In the lab, EuCd2P2 (P-3m1) shows a saturation moment per atom of 1.38 μB (trigonal CaAl2Si2-type, 1.8 K, magnetometry). Within r²SCANh, EuCd2P2 (space group P-3m1, #164) is found to have a net magnetization of 1.40 μB per atom.
When ZnIn2Te4 (I-4) is measured, the band gap is 1.4 eV (roughly, a direct gap, at an unstated temperature, by optical absorption). defect chalcopyrite ZnIn2Te4 (structure from r2SCAN with the rVV10 vdW correction) was studied in G0W0 and the Wannier-Mott model, for the lowest exciton, which may be dark or indirect (remark: with the binding by the Wannier–Mott model), where its computed Eg,opt equals 1.92 eV.
When PtAl (P213) is measured, the formation enthalpy is -199.9 kJ/mol (quoted from the de Boer and Pretorius compilations). B20 PtAl was studied in DFT (LDA), where its formation energy from the elements equals -1.08 eV atom⁻¹.
Measurements on Cd4P2I3 (Pbca) find a volume of 28.83 Å³/atom (diffraction). Cd4P2I3 (space group Pbca, #61) was studied in LAK, where its volume equals 31.2 A^3/atom.
Within DFT-PBE, LaAu (space group Pnma, #62) is found to have a volume of 27.9 A^3/atom.
Experiment gives GaAs (F-43m) a volume of 22.59 Å³/atom (diffraction). zincblende GaAs (space group F-43m, #216) (with r2SCAN cell and atomic positions) was studied in AFQMC (remark: in a supercell of 8 atoms, carried to the infinite crystal by the RPA), where its volume equals 22.5 A^3/atom.
Within RPBE, orthorhombic Al2W3O12 is found to have a highest zone-center phonon frequency with LO-TO splitting of 1005 1/cm.
Th2Se5 (space group Pbcn, #60) was studied in r²SCAN+rVV10, where its cohesive energy per atom equals 5.54 eV atom⁻¹.
In experiments on AgBr (Fm-3m), the static permittivity is 13.1 (at 2 MHz). Within DFT-PBE, B1 AgBr is found to have an εs of 17.2.
Measurements on Gd3Ga5O12 (Ia-3d) find a longitudinal speed of sound of 6.393 km/s (garnet, single crystal, 298 K, Hill average of single-crystal constants, adiabatic, ultrasonic pulse), a transverse speed of sound of 3.529 km/s (garnet, single crystal, 298 K, Hill average of single-crystal constants, adiabatic, ultrasonic pulse) and a Debye temperature of 512 K (garnet, single crystal, from elastic constants, from measured elastic constants, Brillouin scattering). Gd3Ga5O12 (space group Ia-3d, #230) was studied in vdW-DF3-opt2, where its longitudinal velocity of sound equals 6.18 km/s, its S-wave velocity VS equals 3.37 km/s and its Debye temperature equals 489 K.
As measured, ZrIrSn (P-62c) has a = 7.321, c = 7.322 Å (single crystal, single-crystal X-ray diffraction). ZrIrSn (space group P-62c) was studied in DFT-r2SCAN, where its cell parameter a equals 7.346 Å and its lattice constant c equals 7.404 Å.
Experimentally, YIr (Pm-3m) has a formation enthalpy of -132 kJ/mol (powder, direct synthesis calorimetry at 1473 K). B2 YIr (space group Pm-3m) was studied in MACE-MPA-0 (a learned potential that was trained on PBE), at its own relaxed structure and not DFT's, where its formation energy from the elements equals -0.78 eV atom⁻¹.
Experimentally, CaZrO3 (Pnma) has a volume of 12.87 Å³/atom (diffraction). Within rev-vdW-DF2, lakargiite (CaZrO3) is found to have a volume of 12.9 A^3/atom.
Experimentally, CsSmCdSe3 (Cmcm) has a = 4.3, b = 15.779, c = 11.201 Å (153 K, diffraction, on the paper's own axes). Within r²SCAN-L, CsSmCdSe3 (space group Cmcm, #63) is found to have a cell parameter a of 4.340 Å, a b-axis length of 16.017 Å and a lattice constant c of 11.301 Å.
CsOs2O6 (space group Fd-3m) was studied in DFT-r2SCAN, where its formation energy from the elements equals -1.37 eV atom⁻¹.
As measured, LaRhO3 (Pnma) has a volume of 12.43 Å³/atom (294 K, diffraction). perovskite LaRhO3 was studied in HSEsol, where its volume equals 12.0 A^3/atom.
In the lab, CuInTe2 (I-42d) shows a band gap of 0.95 eV. Within r²SCANh, chalcopyrite CuInTe2 is found to have a computed energy band gap of 1.02 eV.
In the lab, TaCl3 (phase not stated) shows a formation enthalpy of -553.12 kJ/mol (298 K). Within MS2, TaCl3 (space group C2/m, #12) is found to have a formation energy from the elements of -1.23 eV atom⁻¹.
Experiment gives Cs3Sb2Br9 (P-3m1) a = 7.902, c = 9.712 Å (layered vacancy-ordered perovskite, 300 K, powder XRD). Within DFT-PBEsol, Cs3Sb2Br9 (space group P-3m1, #164) is found to have a cell parameter a of 7.845 Å and a lattice constant c of 9.653 Å.
Cd2SnO4 (space group Pbam, #55) was studied in DFT-r2SCAN, where its formation energy from the elements equals -1.55 eV atom⁻¹.
Experiment gives SmScO3 (Pnma) a = 5.759, b = 7.963, c = 5.528 Å (orthorhombic perovskite, Pnma setting, powder X-ray diffraction, on the paper's own axes). Within PBE+D3, perovskite SmScO3 is found to have a cell parameter a of 5.773 Å, a b-axis length of 7.966 Å and a lattice constant c of 5.511 Å.
Experimentally, CsTa3O6(SeO3)2 (P-3m1) has a volume of 15.47 Å³/atom (293 K, diffraction). Within B3LYP, CsTa3O6(SeO3)2 (space group P-3m1, #164) is found to have a volume of 16.6 A^3/atom.
As measured, EuCdGeSe4 (Ama2) has a band gap of 2.25 eV (orthorhombic). Within DFT-r2SCAN, EuCdGeSe4 (space group Ama2, #40) is found to have a computed energy band gap of 0.20 eV.
Measurements on Cs2NaFeCl6 (Fm-3m) find an ordered moment of 3.4 μB (for Fe, 1.5 K, neutron powder diffraction). Within r²SCAN with its own U and V, double perovskite Cs2NaFeCl6 (at the r2SCAN+U+rVV10 geometry) is found to have a μ_spin(Fe) of 4.13 Bohr magnetons.